First-principles data

At the hybrid DFT (HSE06) level, RbMoO3Cl (P21/m) (with the lattice vectors of RbUO3Cl) shows a theoretical band gap of 2.35 eV.

At the B1WC level, SO2 (Aea2) (-0.8% uniaxial strain parallel to [100]) shows a theoretical band gap of 4.42 eV.

At the hybrid DFT (HSE06) level, NbWRu2Rh2 (Imm2) shows a theoretical band gap of 0.00 eV.

According to DFT (PBEsol), Mo3IrN (Pm-3m) has a theoretical band gap of 0.00 eV.

At the WC level, ZnP2 (R3m) (biaxial ε∥ = +1%, (11-20) plane) shows a theoretical band gap of 0.00 eV. Measurements on unstrained ZnP2 (P41212) find a band gap of 2.14 eV (300 K, indirect absorption edge).

At the evGW0@r²SCAN level, Hf3TiO8 (Cmmm) shows a theoretical band gap of 3.62 eV.

At the PBE0 level, Ag2SiSeTe2 (Cmc21) shows a theoretical band gap of 1.75 eV.

At the OFR2 level, CuNi2AuIn2 (Cmmm) shows a theoretical band gap of 0.00 eV.

At the rSCAN level, La2GeCl2 (R-3m) shows a theoretical band gap of 0.60 eV.

According to DD-r²SCANH, Li3MoO3F3 (R3) has a theoretical band gap of 7.58 eV.

According to LAK, Ba2ZrS2Te2 (I4/mmm) (+3% [001] uniaxial strain, lateral dimensions fixed) has a theoretical band gap of 0.49 eV.

At the OFR2 level, SnIn2Se2Te2 (I-4m2) shows a theoretical band gap of 0.00 eV.

According to hybrid DFT (HSE06), Pb2Y2ZnW2O12 (R-3) (+0.5% biaxial strain in the (0001) plane) has a theoretical band gap of 3.75 eV.

At the PBEsol+SOC level, Nb2TaAl (P4/mmm) shows a theoretical band gap of 0.00 eV.

According to DFT (PBEsol), Ag2HgGeSe3Te (Cm) has a theoretical band gap of 0.00 eV.

At the hybrid DFT (HSE06) level, K3In2Br5 (I4/mmm) (biaxial ε∥ = -2.4%, (100) plane) shows a theoretical band gap of 2.15 eV.

At the mBJ level, C10H14O4Pt (P-1) (at 4 GPa) shows a theoretical band gap of 2.71 eV.

At the mBEEF level, 1T-Nb2CS2 (strained +2.25% in shear between [1-100] and [0001]) shows a theoretical band gap of 0.00 eV. In experiments on unstrained Nb2CS2 (MXene), the band gap is 0 eV (a metal, no gap).

According to HSE06+D3, C3H3BrN2O3 (P21/m) (biaxial ε∥ = -0.5%, (001) plane) has a theoretical band gap of 4.29 eV.

According to hybrid DFT (HSE06), Ba2GaO3Br (P4/nmm) (with the lattice vectors of Ba2InO3Br) has a theoretical band gap of 2.83 eV.

According to hybrid DFT (HSE06), Zr4In2AlGa (Cmmm) (biaxial ε∥ = -2%, (001) plane) has a theoretical band gap of 0.00 eV.

At the GW (G0W0@PBEsol) level, beta-Li3PO4 (Pmn21) shows a theoretical band gap of 8.91 eV. In the lab, Li3PO4 (Pnma) shows an optical gap of 8.16 eV (single crystal, 293 K, optical absorption edge at K = 100 cm-1).

At the DSH level, Mg2GaVO6 (R3) shows a theoretical band gap of 4.48 eV.

At the hybrid DFT (HSE06) level, rhombohedral BiAlO3 (biaxial ε∥ = -0.5%, (11-20) plane) shows a theoretical band gap of 4.14 eV.